First-principles data

With DFT-PBEsol, we obtain for hexagonal HfAuAl (space group P-62m, #189) an average volume per atom of 18 Å³/atom.
Calculations on LaBiRuAlO6 (space group R3) with HSE03 (remark: doubtful: the run may have ended in a false, metastable or unconverged electronic or spin state) yield a calculated energy band gap of 0.0 eV.
With MACE-MPA-0 (machine-learned potential), we obtain for orthorhombic Ca2InPN4 (space group Pmn21, #31) (remark: without LO-TO splitting) a highest-frequency Γ mode without LO–TO splitting of 865 cm-1.
With GAM, we obtain for tetragonal LaSnC (space group P4/nmm, #129) an average volume per atom of 25 Å³/atom.
Calculations on antiperovskite Ca3PbO (space group Pm-3m) with LAK yield a calculated energy band gap of 0.0 eV.
With DFT-PBEsol, we obtain for full-Heusler NbFe2Al (space group Fm-3m) (-1% biaxial strain in the (110) plane) a lowest zone-center optical phonon frequency (negative if imaginary) of 237.4 cm-1.
Calculations on beta-gallium sesquioxide (space group C2/m, #12) ((100) in-plane biaxial strain of -1.2%) with DFT (r2SCAN) yield a maximum first-shell O–neighbour separation r_max of 2.055 angstrom and a strain component in the direction normal to (100) of 1.457 %.
Calculations on orthorhombic SnSbSe (space group Pmn21, #31) with DFT-PBEsol (remark: without LO-TO splitting) yield a highest-frequency Γ mode without LO–TO splitting of 202 cm-1.
Calculations on TaO2H (space group R3m) with HSE06+D3 yield a lowest zone-center optical phonon frequency (negative if imaginary) of 401.6 cm-1.
With DFT-PBEsol, we obtain for monoclinic OsSbS (space group P21/c, #14) a calculated smallest valence-to-conduction band gap at the same k-point of 1.297 eV. When OsSbS (P21/c) is measured, the band gap is 1.2 eV (powder, 300 K, handbook value).
With hybrid DFT (HSE06), we obtain for monoclinic ordered CaTiSn0.5Si0.5O5 (space group C2, #5) ((010) in-plane biaxial strain of +1.5%) a lowest zone-center optical phonon frequency (negative if imaginary) of -219.8 cm-1.
Calculations on trigonal WReSe3Te (space group P3m1, #156) with r2SCAN+rVV10 (remark: doubtful: it includes the strain energy of another functional's geometry) yield a formation enthalpy of -0.3 eV/atom.
With DFT (r2SCAN), we obtain for rhombohedral Zn3Al2Te6 (space group R3, #146) a calculated smallest valence-to-conduction band gap at the same k-point of 2.092 eV.
Calculations on monoclinic LaYTl2S4 (space group P2/m, #10) ((001) in-plane biaxial strain of +0.8%) with hybrid DFT (HSE06) yield a calculated smallest valence-to-conduction band gap at the same k-point of 2.627 eV.
Calculations on hexagonal Y2ZnGe3 (space group P-6m2, #187) with DFT (r2SCAN) yield a formation enthalpy of -0.7 eV/atom.
Calculations on rhombohedral CoNiGe4 (space group R-3m, #166) with DFT-PBEsol yield a formation enthalpy of -0.2 eV/atom.
Calculations on rhombohedral NaYIn2I6 (space group R3, #146) with DFT-PBEsol yield an average volume per atom of 41 Å³/atom.
Calculations on rhombohedral ordered Cd0.25Zn0.75Se0.5Te0.5 (space group R3m, #160) with DFT (r2SCAN) yield a lowest zone-center optical phonon frequency (negative if imaginary) of 28.51 cm-1.
With hybrid DFT (HSE06), we obtain for ScLaInSn (space group F-43m) a lowest zone-center optical phonon frequency (negative if imaginary) of 97.27 cm-1.
Calculations on MgCd2Zn4O7 (space group Cm) (-1% biaxial strain in the (001) plane) with hybrid DFT (HSE06) yield a calculated smallest valence-to-conduction band gap at the same k-point of 2.454 eV, a strain energy of 1.646 meV/atom and an average in-plane stress (σ_xx + σ_yy)/2 (tensile > 0) of -2.497 GPa.
Calculations on orthorhombic BAl2N3 (space group Cmc21, #36) with G0W0+BSE yield a RI at 589 nm (incl. excitons) of 2.157.
With DFT (r2SCAN), we obtain for cubic Rh3Ir (space group Pm-3m, #221) ([001] axis strained uniaxially by -3%) (remark: without LO-TO splitting) a highest-frequency Γ mode without LO–TO splitting of 241 cm-1.
With DFT (LDA), we obtain for Ca6SnPbNF (space group F-43m) a Voigt–Reuss–Hill shear modulus of 45.09 GPa, a Young's modulus E in the Hill approximation of 106.2 GPa, a highest phonon frequency at q = 0 for the cell used in the calculation of 446.5 cm-1, a mixing enthalpy with respect to Fm-3m Ca6Pb2NF and Fm-3m Ca6Sn2NF of 0.283 meV/atom, a Poisson's ratio ν_H in the Hill approximation of 0.178 and a longitudinal acoustic velocity (polycrystalline average) of 5.044 km/s.
Calculations on rhombohedral ordered Mg0.5Zn0.5S (space group R-3m, #166) with evGW0@PBEsol yield a calculated energy band gap of 3.5 eV.
Calculations on Li4GaBr5 (space group I4/m) with LAK yield a calculated smallest valence-to-conduction band gap at the same k-point of 3.261 eV.
With DD-RSH-CAM, we obtain for rhombohedral Pb3Zn2Se5 (space group R3m, #160) ((0001) in-plane biaxial strain of -1%) a calculated smallest valence-to-conduction band gap at the same k-point of 1.397 eV.
With PET-OMat-S (machine-learned potential), we obtain for tetragonal HfTiMnPt (space group P4mm, #99) a bulk modulus B_0 of 170 GPa.
With GW (G₀W₀@PBE), we obtain for orthorhombic Sr3SnO4 (space group Amm2, #38) a calculated energy band gap of 3.1 eV.
Calculations on trigonal Hf3S3Se2Te (space group P3m1, #156) with DFT (LDA) yield an average volume per atom of 23 Å³/atom.
With DFT-PBEsol, we obtain for cubic HfZn3 (space group Pm-3m, #221) (using the NbZn3 cell parameters) a second-order elastic constant C44 of 105.5 GPa, a Poisson's ratio ν_H in the Hill approximation of 0.324, a longitudinal acoustic velocity (polycrystalline average) of 4.811 km/s, a transverse elastic wave velocity in the polycrystal of 2.453 km/s and a Debye characteristic temperature from elastic data of 335.6 K.
With hybrid DFT (HSE06), we obtain for cubic NbMnRuIr (space group F-43m, #216) ((111) in-plane biaxial strain of +0.5%) a magnetization M of 1.2 μB/atom.
With SevenNet-l3i5+D3(BJ) (machine-learned potential), we obtain for cubic calcium monoaluminate (CaAl2O4) (space group Fd-3m, #227) a longitudinal acoustic velocity (polycrystalline average) of 7.918 km/s, a transverse elastic wave velocity in the polycrystal of 3.513 km/s and a Debye characteristic temperature from elastic data of 532.9 K.